Simulation summary

At the GGA-PBEsol level, monoclinic TaNb3As2Sb2 (Cm) shows a volume of 19 Å3/atom.
At the GGA-PBEsol level, rhombohedral Zn6PAs3 (R-3m) shows a ΔEf of 0.1 eV per atom.
At the GGA-PBE level, rhombohedral TiBiFe2O6 (R3) (uniaxially strained by -1.5% along [11-20]) (remark: doubtful: the cells may differ in a second way, such as a distortion that only some of them made, so their differences needn't come from the stated change) shows a net magnetic moment μ of 0.0 Bohr magnetons per atom.
According to GGA-PBE, monoclinic OsRuAs4 (P2/m) (uniaxially strained by +0.75% along [001]) has a strain energy of 1.006 meV atom⁻¹ and a uniaxial stress σ (positive in tension) of 2.596 GPa.
According to Stillinger-Weber (force field), a two-dimensional structure of WMoSe4 (strained +4% along both in-plane axes) has a frequency of the lowest Γ-point optical mode (negative values denote imaginary frequencies) of 119.4 cm-1.
At the PBE+D3(BJ) level, monoclinic NaSbBr2Cl2 (Pm) ((100) in-plane biaxial strain of +3%) shows a volume of 30 Å3/atom.
According to GGA-PBEsol, monoclinic La2TaNbO8 (C2) has a ΔEf of -3.3 eV per atom.
At the GGA-PBE level, a two-dimensional structure of CaSnO2 shows a valence band maximum below the vacuum level of 3.8 eV.
At the MACE-MPA-0 (machine-learned potential) level, rhombohedral Mg4SSeTe2 (R3m) shows a volume of 30 Å3/atom.
At the GGA-PBEsol level, hexagonal-diamond Ge (P63/mmc) (-0.5% uniaxial strain along [11-20]) (remark: without LO-TO splitting) shows a top zone-centre optical mode of 291 cm-1. Experiment gives unstrained Ge (4-layer polytype, P63/mmc) a highest zone-centre phonon of 299 cm⁻¹ (powder, Raman).
At the GGA-PBEsol level, HfCrCN (P3m1) shows a frequency of the lowest Γ-point optical mode (negative values denote imaginary frequencies) of 178.2 cm-1.
At the TASK level, Hf2ZrTiSe8 (I-42m) (remark: doubtful) shows an effective mass of electrons of 1.96 m_e.
At the GGA-PBEsol level, a two-dimensional structure of GST124 shows an EA of 4.2 eV.
According to GGA-PBE, trigonal CoPdNi (P3m1) has a ΔEf of 0.1 eV per atom.
At the GGA-PBE level, tetragonal MnFe2PdNi8 (P4mm) (uniaxially strained by +1.5% along [001]) shows a mean lateral strain ε_lat of -0.527 %.
According to GGA-PBEsol, ScY2N3 (P-3m1) (on the lattice of GdY2N3) has a second-order elastic constant C44 of 94.61 GPa, a Poisson's ratio (Voigt–Reuss–Hill average) of 0.172, a speed of sound (longitudinal, polycrystalline) of 7.140 km/s, an isotropic aggregate VS of 4.495 km/s and a Debye temperature derived from elastic moduli of 603.9 K.
According to optB88-vdW, rhombohedral TaSi4C3Ge2 (R3m) has a calculated bandgap energy of 0.0 eV.
According to PET-OMat-S (machine-learned potential), tetragonal ScYN2 (P4/mmm) has a frequency of the lowest Γ-point optical mode (negative values denote imaginary frequencies) of -116.4 cm-1.
According to GGA-PBE, trigonal TiReS3Se (P3m1) (remark: doubtful: it includes the strain energy of another functional's geometry) has a ΔEf of -0.7 eV per atom.
At the GGA-PBEsol level, NbP (P-6m2) (remark: without LO-TO splitting) shows a top zone-centre optical mode of 370 cm-1. In experiments on NbP (I41md), the highest zone-centre phonon is 391 cm⁻¹ (single crystal, Raman at room temperature).
At the mBJ level, TlI-type tin monosulfide (uniaxially strained by +1.2% along [001]) shows an effective mass of electrons of 0.23 m_e. In experiments on unstrained SnS (orthorhombic, Pnma), the electron mass is 0.45 m_e (density-of-states).
At the MACE-MPA-0+D3(BJ) (machine-learned potential) level, GaAl3O6 (R-3) (R-3 order with 12% unlike pairs) shows an energy relative to the ordered R3 structure of 2.995 meV atom⁻¹.
At the HSE level, monoclinic barium hexafluorotitanate (P2/m) shows a calculated bandgap energy of 2.9 eV.
At the GGA-PBE level, hexagonal MoWS2Se2 (P-6m2) shows an effective mass of electrons of 0.50 m_e.